First-principles data

trechmannite (AgAsS2)
functional: derived from a search for surface states (r2SCAN+rVV10)
remark: may differ on a face or cut of like energy
share of the crystal's semilocal gap that the face keeps: 88 %

Mg2SeS (P-4m2)
functional: r2SCANh
volume: 24 Å³ per atom

Mg3TeO6 (R-3)
functional: r2SCAN
density: 4.47 g/cm³
energy above competing phases: -49 meV/atom
cohesive energy: 4.78 eV/atom
experiment: density 4.45 g/cm³ (single crystal, X-ray density, X-ray diffraction)

KCu2NbS4 (Ama2, orthorhombic)
functional: r2SCAN
volume: 24 Å³ per atom

beta-ditantalum nitride
functional: r2SCAN
shear modulus: 163 GPa
Young's modulus: 415 GPa
experiment: Ta2N (P63/mmc): Young's modulus 350 GPa (as-sputtered, less dense than annealed film, on sapphire, nanoindentation)

CeMgN2 (R-3m, rhombohedral)
functional: r2SCAN
density: 5.86 g/cm³
energy above competing phases: 54 meV/atom
cohesive energy: 5.08 eV/atom

CrUO4 (chromium uranate) (Pbcn, orthorhombic)
functional: r2SCAN+U
bulk modulus: 194 GPa

ErZnGe (P6_3/mmc, hexagonal)
functional: r2SCAN
formation energy: -0.8 eV per atom

(2-10) Ag8InGa7Se8S8 surface (P1, triclinic)
functional: r2SCAN
surface energy: 0.4 J/m²

(01-11) Ti3NbIn2N2 surface (P3m1, trigonal)
functional: LDA
surface energy: 2.0 J/m²

Zn3Te2Se (Cc)
functional: r2SCAN+rVV10
lowest optical vibration at Γ: 46 cm⁻¹
highest vibration at Γ, with the longitudinal shift: 229 cm⁻¹

K4BeAs2 (R-3m, rhombohedral)
functional: HSE06+D3
volume: 32 Å³ per atom
experiment: volume 34.33 Å³/atom (diffraction)

BaHgSe2 (Pmc2_1, orthorhombic)
functional: an optimally tuned hybrid (PBE-based, with a spin-orbit correction)
calculated excess of the least direct gap over the band gap, by the optimally tuned hybrid: 0.07 eV

In5As3S3 (Pmm2)
functional: r2SCAN+rVV10
bulk modulus: 37 GPa

MgBeSi2P4 (C2, monoclinic)
functional: r2SCAN+rVV10
magnetic moment: 0.0 μB per atom

(001) β-K2SO4-type barium orthosilicate surface
functional: r2SCAN+rVV10
ionization energy: 4.1 eV

BaRuB (P4/nmm, tetragonal)
functional: r2SCAN
volume: 26 Å³ per atom

Y3HfN4 (Cmmm, orthorhombic)
functional: r2SCAN
elongation of the equilibrium shape: 1.03
flatness of the equilibrium shape: 1.01
share of the equilibrium shape on its main form of face: 67 %
mean surface energy of the equilibrium shape: 1.239 J/m²
formation energy of a 5 nm particle: -1.812 eV per atom
sphericity of the equilibrium shape: 0.81

Ba2LuTaO6 (barium lutetium tantalate) (Fm-3m, cubic)
functional: HSE06
calculated band gap: 5.1 eV

La2Mg7 (P-3m1, trigonal)
functional: r2SCAN+rVV10
volume: 26 Å³ per atom

SrCo2F6 (P-31m), (10-11) surface
functional: r2SCAN+rVV10
remark: about 0.9 eV more on a face of like energy
semilocal electron affinity: 3.45 eV
semilocal ionisation energy: 5.28 eV

CuC2S2O6F6 (copper(II) trifluoromethanesulfonate) (P-1, triclinic)
functional: r2SCAN+U+rVV10
formation energy: -1.5 eV per atom

Y2NiS (Cmcm, orthorhombic)
functional: r2SCAN
magnetic moment: 0.0 μB per atom

CoGa11Se30 (P1)
functional: r2SCAN+rVV10
bulk modulus: 22 GPa